tetragonal ILaS₄Sc₂ (P4/mmm, #123), uniaxially strained by -1% along [100] by PBEsol → volume 29.7 Å³ per atom
monoclinic MnNiO₄Pd₂ (C2/m, #12) by PBE → volume 11.2 Å³ per atom
CsCl-type AgMg by PBEsol → volume 17.7 Å³ per atom [measured: volume = 18.16 Å³/atom (diffraction)]
orthorhombic GeO₂Sn (Cmc2₁, #36), at 1 GPa by rev-vdW-DF2 → volume 15.9 Å³ per atom
monoclinic nickel phosphorus trisulfide (C2/m, #12), under biaxial strain of +3% in the (001) plane by PBE+D3(BJ) → volume 18.5 Å³ per atom
rocksalt lead selenide (Fm-3m, #225) by PET-MAD-S 1.6 (machine-learned potential) → volume 29.6 Å³ per atom [measured: volume = 28.67 Å³/atom (298 K, diffraction)]
orthorhombic AlN₃Y₂ (Immm, #71) by LDA → volume 12.2 Å³ per atom
orthorhombic MgO₃Zn₂ (Imm2, #44), uniaxially strained by -1% along [010] by PET-MAD-S 1.6 (machine-learned potential) → volume 11.8 Å³ per atom